First-principles data

PBEsol predicts that cubic NTb [Fm-3m] has a volume of 14.6 Å³/atom. Experimentally, NTb (Fm-3m) has a volume of 15.01 Å³/atom (diffraction).
optB88-vdW predicts that cubic Laves phase HfV₂ has a volume of 16.1 Å³/atom. Experiment gives it a volume of 16.87 Å³/atom (diffraction).
r²SCAN-L gives PdSe [P42/mbc] a volume of 20.5 Å³/atom. When PdSe (P42/mbc) is measured, the volume is 19.50 Å³/atom (153 K, diffraction).
PBE0 gives chalcopyrite Sb₂SnZn a volume of 31.6 Å³/atom.
PBE predicts that In2BP3O12 [P63/m] has a volume of 13.1 Å³/atom. Measurements on In2BP3O12 (P63/m) find a volume of 12.42 Å³/atom (293 K, diffraction).
PBEsol gives rhombohedral BKO₂ [R-3c] a volume of 14.1 Å³/atom. Measurements on it find a volume of 14.37 Å³/atom (diffraction).
BEEF-vdW predicts that hexagonal CW has a volume of 10.5 Å³/atom. Experimentally, it has a volume of 10.38 Å³/atom (300 K, diffraction).
HSE06+D3 gives monoclinic BaIn₂O₄ [P2₁/c] a volume of 14.3 Å³/atom. Measurements on it find a volume of 14.68 Å³/atom (diffraction).
vdW-DF3-opt2 gives monoclinic AlBr₃ [P2₁/c] a volume of 31.5 Å³/atom. In experiments on AlBr3 (P21/c), the volume is 33.86 Å³/atom (diffraction).
vdW-DF3-opt2 predicts that L10 IrNb has a volume of 15.8 Å³/atom. When it is measured, the volume is 15.68 Å³/atom (diffraction).
rVV10 gives hexagonal Ce₂O₃ a volume of 15.8 Å³/atom. In the lab, Ce2O3 (P321) shows a volume of 15.80 Å³/atom (diffraction).
LAK predicts that α-Ti [P63/mmc] has a volume of 18.1 Å³/atom. Measurements on it find a volume of 17.64 Å³/atom (diffraction).
LDA predicts that orthorhombic CaO₆Ta₂ [Pnma] has a volume of 11.9 Å³/atom. In experiments on it, the volume is 12.41 Å³/atom (diffraction).
HSEsol gives orthorhombic AsS₄Tl₃ [Pnma] a volume of 27.2 Å³/atom. Experimentally, it has a volume of 27.39 Å³/atom (diffraction).
BEEF-vdW gives tetragonal EuGe₃Ir [I4mm] a volume of 20.5 Å³/atom.
LAK predicts that orthorhombic Pd₃Si [Pnma] has a volume of 15.4 Å³/atom.
r²SCAN+U, at 300 K with vibrations predicts that ilmenite FeO₃Ti has a volume of 10.7 Å³/atom. When it is measured, the volume is 10.53 Å³/atom (diffraction).
PBE predicts that monoclinic BrInSb₂Se₄ [C2/m] has a volume of 29.6 Å³/atom. Experiment gives BrInSb2Se4 (C2/m) a volume of 27.35 Å³/atom (293 K, diffraction).
revTPSS gives hexagonal Pb₃Zr₅ [P6₃/mcm] a volume of 23.1 Å³/atom. Experiment gives it a volume of 23.04 Å³/atom (diffraction).
PBE predicts that TeI4 [I41/amd] has a volume of 51.3 Å³/atom.
PBE0 gives AgAuTe4 [P2/c] a volume of 29.7 Å³/atom. Experiment gives AgAuTe4 (P2/c) a volume of 27.76 Å³/atom (diffraction).
r²SCAN-L gives monoclinic Cl₄Se [C2/c] a volume of 28.1 Å³/atom. As measured, it has a volume of 27.18 Å³/atom (diffraction).
r²SCANh predicts that NaCl-type CaTe has a volume of 32.5 Å³/atom. In experiments on CaTe (Fm-3m), the volume is 31.93 Å³/atom (diffraction).
BEEF-vdW gives tetragonal CdP₂Si [I-42d] a volume of 21.8 Å³/atom.
BEEF-vdW predicts that rhombohedral CsIO₃ [R3m] has a volume of 23.3 Å³/atom. In the lab, CsIO3 (R3m) shows a volume of 20.37 Å³/atom (296 K, diffraction).
PBE predicts that monoclinic AsRb₃S₁₁Ta₂ [Cc] has a volume of 28.7 Å³/atom. As measured, it has a volume of 25.67 Å³/atom (100 K, diffraction).
rVV10 gives tetragonal MoO₅V [P4/n] a volume of 13.5 Å³/atom. Experiment gives it a volume of 13.30 Å³/atom (diffraction).
vdW-DF2 predicts that RbBiGeS4 [P21/c] has a volume of 30.5 Å³/atom. Experimentally, it has a volume of 27.41 Å³/atom (153 K, diffraction).
SCAN predicts that cubic Cu₂Mg [Fd-3m] has a volume of 13.8 Å³/atom. As measured, it has a volume of 14.42 Å³/atom (diffraction).
HSE06 predicts that rhombohedral GeO₄Zn₂ [R-3] has a volume of 13.4 Å³/atom. Measurements on it find a volume of 13.41 Å³/atom (diffraction).
LAK gives triclinic Cs₂In₂O₁₆Te₆ [P-1] a volume of 18.7 Å³/atom. In the lab, it shows a volume of 17.95 Å³/atom (298 K, diffraction).
vdW-DF-cx predicts that orthorhombic S₃Th₂ [Pnma] has a volume of 22.7 Å³/atom. In experiments on it, the volume is 23.61 Å³/atom (diffraction).